DFT results

Within DFT (PBEsol), Al4As2NSb in Pm is found to have a density of states within about 0.2 eV of the Fermi energy of 0.115 states/eV per atom.
Within DFT (r2SCAN), HfTi5C3N3 in Cm (+3.6% biaxial strain in the (100) plane) is found to have a calculated electronic band gap of 0.00 eV.
GaBNAs in P-6m2 was studied in r2SCAN+D4, where its calculated electronic band gap equals 0.30 eV.
Within PET-OMat-S (machine-learned potential), In6Ga2Te7S in Amm2 (at 2 GPa) is found to have a cell volume per atom of 29.2 A^3/atom.
A sheet of PbI2 was studied in DFT (PBEsol), where its m_e* equals 0.25 m_e.
Within HSE03, ZrGe2SiO8 in Cmm2 is found to have a calculated electronic band gap of 3.86 eV.
GaAl7P8 in Pm (-1% uniaxial strain along [010]) was studied in DFT (PBEsol), where its ε_s equals 10.8.
rock-salt lithium iodide (at 3 GPa) was studied in hybrid DFT (HSE06), where its calculated electronic band gap equals 5.26 eV. As measured, LiI (Fm-3m) at ambient pressure has a band gap of 5.9 eV.
rutile germanium dioxide in P42/mnm (at 5 GPa) was studied in DFT (r2SCAN) (remark: without LO-TO splitting), where its highest optical phonon frequency at Γ equals 880 1/cm. Measurements on GeO2 (rutile, P42/mnm) at ambient pressure find a highest zone-centre phonon of 870 cm⁻¹ (B2g Raman).
AgInPI in R3m (on the lattice of NaInPI) was studied in DFT (PBE), where its density of states within about 0.2 eV of the Fermi energy equals 0.263 states/eV per atom and its mean magnitude of the group velocity on the Fermi surface equals 5.011 10⁵ m/s.
Within r2SCAN+rVV10, the lead mercury iodide PbHgI4 in R-3m is found to have a lowest ω_opt(Γ) (< 0 if imaginary) of 14.53 1/cm.
the lithium nickel carbide Li3NiC4 in Immm was studied in DFT (PBE), where its density of states within about 0.2 eV of the Fermi energy equals 0.128 states/eV per atom.
Within DFT (PBEsol), K2MnS2 in Ibam (+1.6% uniaxial strain along [100]) is found to have an a of 6.896 Å, a b of 12.43 Å, a cell length c of 6.148 Å, a D_calc of 2.486 g/cm3, a mean distance to the closest neighbouring atom of 2.696 Å and a shortest S nearest-neighbour distance of 2.407 Å. Experimentally, K2MnS2 (Ibam) has a = 6.932, b = 12.636, c = 6.179 Å (diffraction, on the paper's own axes).
SbGaSe2Te in Cm was studied in vdW-DF-cx, where its density of states within about 0.2 eV of the Fermi energy equals 0.312 states/eV per atom.
Within DFT (PBE), In2AsSb in R-3m (+2% biaxial strain in the (10-10) plane, other dimensions held) is found to have a density of states within about 0.2 eV of the Fermi energy of 0.563 states/eV per atom, a total energy per atom referenced to zero strain of 7.537 meV per atom and a mean biaxial stress (tension positive) of 2.159 GPa.
Within rev-vdW-DF2, the zinc tin sulfide ZnSnS2 in P4mm (on the lattice of CdSnS2) is found to have a mean distance to the closest neighbouring atom of 2.591 Å and a Zn-site bond length averaged over the 4 nearest neighbours of 2.513 Å.